First-principles data

## cubic RbKMg2F6 [Fm-3m]
HSE06 results
calculated Eg^dir: 9.45 eV
mass density: 3.60 g/cm3
energy above the lowest-energy combination of other phases: 4 meV/atom

## orthorhombic BiFeO3 (BFO) [Pcca]
a learned potential, on a structure that the potential relaxed and DFT didn't results
MLIP-relaxed volume (no DFT relaxation): 14.03 Å³/atom
MLFF formation energy E_form of the MLFF-optimised structure without DFT re-optimisation: -1.444 eV per atom
ML-potential decomposition energy (negative if stable, structure relaxed by the potential and not by DFT): 24 meV/atom
observed: BiFeO3 (R3c): volume = 12.48 Å³/atom (diffraction)

## trigonal Ir3Si2 [P-3m1]
r2SCAN results
mass density: 14.90 g/cm3
energy above the lowest-energy combination of other phases: -66 meV/atom
cohesive energy per atom: 6.82 eV per atom
density of states at the Fermi level: 0.20 per eV per atom
observed: Ir3Si2 (hexagonal, P63/mmc): density = 15.22 g/cm³

## tetragonal LuMg2TaN4 [P4122]
r2SCAN results
calculated E_gap: 1.01 eV

## tetragonal Pr2PdSb4 [P-4m2]
PBEsol results
remark: 4f moments left out
net magnetic moment μ: 0.00 μ_B/atom

## trigonal ordered Cs0.5K0.5H [P3m1], start: HSE06
derived from G₀W₀@HSE06 results
Eg(G0W0) − Eg(HSE06): 1.81 eV

## AgBeAlTe3 [Cc]
HSE06 results
heat of formation: -0.47 eV per atom

## cubic NaClO3 (sodium chlorate) [P213]
PBE results
heat of formation: -0.66 eV per atom
observed: formation enthalpy = -365.8 kJ/mol, or -0.7583 eV/atom (298 K)

## rhombohedral Cs3Mo2Cl9 [R3m]
r²SCAN+U results
mass density: 3.51 g/cm3
energy above the lowest-energy combination of other phases: -59 meV/atom

## orthorhombic SmAlO3 (samarium orthoaluminate) [Pnma]
PBE results
heat of formation: -3.25 eV per atom
observed: formation enthalpy = -1790 kJ/mol, or -3.7104 eV/atom (perovskite, 298 K)

## orthorhombic Ti2N2BrCl [Pmmn], gap: HSE06, wavelength: 589, thickness: 500
r²SCAN+D3 results
calculated Kane energy parameter of the lowest vertical band-to-band transition: 0.00 eV

## rock-salt lithium fluoride, compare: elements
RPBE results
RPBE equilibrium volume: 8.98 Å³/atom
RPBE formation energy: -2.837 eV per atom
observed: volume = 8.17 Å³/atom (diffraction), formation enthalpy = -616.9 kJ/mol (298 K, NIST-JANAF thermochemical tables)

## triclinic CrWI2Cl4 [P-1]
r²SCAN+U results
heat of formation: -0.93 eV per atom

## rhombohedral CrF3 (chromium trifluoride) [R-3]
r²SCAN+U results
net magnetic moment μ: 0.75 μ_B/atom

## Mn5FeP3 [Ama2]
PBE results
mean atomic volume: 11.6 Å³/atom

## LiTa3B6 [P-1]
PBE results
mean atomic volume: 9.9 Å³/atom

## scheelite hafnium germanate
r2SCAN results
mass density: 8.45 g/cm3
energy above the lowest-energy combination of other phases: -14 meV/atom
cohesive energy per atom: 6.42 eV per atom

## orthorhombic KAlO2 (potassium aluminate) [Cmce]
r2SCAN results
heat of formation: -2.76 eV per atom
observed: KAlO2 (Pbca): formation enthalpy = -1141 kJ/mol (298 K)

## hexagonal Rb2Pt [P63/mmc]
r²SCAN+rVV10 results
heat of formation: 0.03 eV per atom

## trigonal Cu2HgHfTe4 [P31]
HSEsol results
net magnetic moment μ: 0.00 μ_B/atom

## GdWRu4Si3 [P4/nmm]
r2SCAN results
modulus of rigidity: 96 GPa
Young's modulus (Y): 249 GPa

## orthorhombic SrPdO3 [Cmcm]
PBE results
net magnetic moment μ: 0.00 μ_B/atom

## LiMn6Ge6 [P6/mmm]
r2SCAN results
remark: the magnetic order is undecided
maximum local magnetic moment: 2.53 μB
magnetisation μ0M: 0.90 T
absolute DOS spin polarization at EF: 31 %
energy change from FM to the most stable non-FM ordering: 1 meV per magnetic atom

## monoclinic Lu2U3O10 [C2/m]
r2SCAN results
heat of formation: -3.73 eV per atom